tetragonal Zn2AuBS4 (#121) by HSE06 => calculated minimum direct band gap 2.79 eV, calculated E_gap with SO coupling 2.30 eV, mass density 5.42 g cm⁻³, E_hull (compound itself excluded from the hull) 88 meV per atom
monoclinic Ca2V3O8 (#12) by a learned potential, on slabs that it relaxed and DFT didn't => mean surface energy γ of the equilibrium morphology (slabs relaxed by ML force field, not by DFT) 0.89 J/m2, area fraction of the dominant facet family in the Wulff shape (MLIP-relaxed slabs, no DFT relaxation) 48 %, equilibrium crystal shape (ECS) flatness (slabs relaxed by ML potential, not DFT) 1.24, elongation of the Wulff polyhedron based on surface slabs relaxed by a machine-learned force field instead of DFT 1.16, ECS sphericity from MLFF-relaxed slabs without DFT relaxation 0.91
rhombohedral Ac2Ga2Te (#166), neutral Te-site vacancy (V_Te) by r2SCAN+rVV10 => vacancy-induced change in total magnetic moment 0.00 Bohr magnetons
K2PdF5 (P4/mmm) by HSE06 => calculated band gap Eg 2.8 eV
D022 NbGa3 by r²SCAN => volume per atom 16 Å3/atom; vs lab value: volume 15.65 Å³/atom (293 K, diffraction)
triclinic Sr24GaIr7O48 (#2) by r²SCAN => formation energy from the elements -2.3 eV/atom
osbornite (titanium nitride) by LDA => bulk modulus 322 GPa; vs lab value: bulk modulus 282 GPa (powder, radial X-ray diffraction in a diamond-anvil cell at 54.7 degrees)
triclinic BaCa2Au4 (#2) by r²SCAN => volume per atom 26 Å3/atom
orthorhombic NiPdTe (#62), (210)-oriented surface by r²SCAN (remark: on (210), O next to Ni, H to Ni and Pd) => dissociative adsorption barrier of gas-phase H2O (r2SCAN) 0.98 eV, r2SCAN H2O* dissociation barrier 1.30 eV, r2SCAN TS energy for H2O dissociation relative to the gas-phase molecule and clean surface 0.98 eV, adsorption energy ΔE_ads of H2O dissociated into neighboring fragments, calculated with r2SCAN 0.57 eV
cubic TcRhAl2 (#225) by r²SCAN (remark: the magnetic order is undecided) => net magnetic moment μ 0.0 μB per atom
trigonal LaMnSbO6 (#149) by r2SCANh => calculated minimum direct band gap 4.13 eV, mass density 5.80 g cm⁻³, E_hull (compound itself excluded from the hull) -42 meV per atom
cubic LiRhAl2 (#225) by r²SCAN => net magnetic moment μ 0.0 μB per atom
cubic Th2Ir6B (#225), (111)-oriented surface by RPBE => RPBE-calculated adsorption energy E_ads for CO -1.845 eV
orthorhombic Mg2GaPN4 (#31) by HSE06 => calculated minimum direct band gap 4.05 eV
orthorhombic RbBiZnTe3 (#63) by r2SCAN+rVV10 => volume per atom 35 Å3/atom
Nb10C7 (C2/m), interstitial O by r²SCAN => interstitial oxygen binding energy 3.53 eV, volume change on inserting one O atom 0.7 Å³, change in total magnetization of the cell upon insertion of one O atom 0.00 Bohr magnetons